BiSb3SeTe5 (Cm), -4.5% biaxial strain in the (100) plane, other dimensions held
functional: HSE06 hybrid DFT
calculated band gap E$_{g}$: 0.00 eV

Pb$_{3}$Hf$_{2}$NbO$_{9}$ (P4/mmm)
functional: SevenNet-l3i5 (machine-learned potential)
lowest Γ-point phonon frequency excluding acoustic modes (imaginary reported as negative): -91.25 cm-1

SrAl$_{2}$TiO$_{6}$ (I-42m)
functional: DFT (PBEsol)
directionally averaged hole effective mass (harmonic mean): 1.012 mₑ

alpha-Al2S3 (P61), -1% biaxial strain in the (0001) plane
functional: DFT (PBE)
calculated band gap E$_{g}$: 3.07 eV
measured: unstrained Al2S3 (α, P61): band gap = 4.1 eV (300 K)

Ba$_{2}$Zr$_{2}$Pd$_{3}$O$_{8}$ (I4/mmm)
functional: DFT (PBEsol)
remark: doubtful
density of states N(E) averaged over approximately E$_{F}$ ± 0.4 eV: 0.521 states/eV per atom

Mo$_{2}$Co$_{3}$Pd$_{3}$ (Pmmm)
functional: DFT (PBEsol)
density ρ: 11.03 g/cm3
mean distance to the closest neighbouring atom: 2.572 Å
a: 3.595 Å
unit-cell parameter b: 3.847 Å
unit-cell edge length c: 7.486 Å
average of the 12 shortest interatomic distances from the Pd site: 2.647 Å

Fe$_{6}$PtNi (P4/mmm), +1.5% uniaxial deformation along [110]
functional: PET-OMat-S (machine-learned potential)
remark: doubtful: it relaxed to a cell whose proportions differ from the given one's by over 8%
energy relative to the unstrained structure: 0.576 meV/atom
uniaxial stress σ (positive in tension): 0.812 GPa

PdPt$_{5}$GeSi$_{5}$ (Pm)
functional: DFT (PBE)
density ρ: 11.90 g/cm3
mean distance to the closest neighbouring atom: 2.464 Å
a: 6.087 Å
unit-cell parameter b: 3.479 Å
unit-cell edge length c: 8.536 Å
conventional unit-cell parameter β: 91.32 °

NbTaSi$_{2}$ (Pmmm)
functional: PET-OMat-S (machine-learned potential)
atomic volume: 15.9 Å3/atom

NbW$_{2}$Mo (C2/m), C2/m-type order, 67% pairs of dissimilar atoms
functional: DFT (PBEsol)
density of states N(E) averaged over approximately E$_{F}$ ± 0.4 eV: 0.445 states/eV per atom
energy relative to the P2/m ordering: -1.032 meV/atom

BeGeAs2 (I-42d)
functional: MS2
conduction-band effective mass: 0.33 mₑ

WSiC$_{2}$ (P3m1)
functional: DFT (PBE)
density of states N(E) averaged over approximately E$_{F}$ ± 0.4 eV: 0.333 states/eV per atom

NaZn$_{13}$ (Fm-3c)
functional: DFT (PBEsol)
atomic volume: 15.6 Å3/atom
measured: volume = 16.55 Å³/atom (diffraction)

Pu2C3-type Lu2C3 (I-43d)
functional: DFT (PBE)
remark: doubtful: it includes the strain energy of another functional's geometry
E$_{form}$: -0.31 eV atom⁻¹

SnZnSSe, free-standing 2D crystal, +2% in-plane uniaxial strain perpendicular to the shortest lattice vector
functional: DFT (PBE)
remark: doubtful: it relaxed to a cell whose proportions differ from the given one's by over 8%
electron affinity χ: 4.51 eV

K2TaBiO6 (Amm2)
functional: revTPSS
density of states N(E) averaged over approximately E$_{F}$ ± 0.2 eV: 0.224 states/eV per atom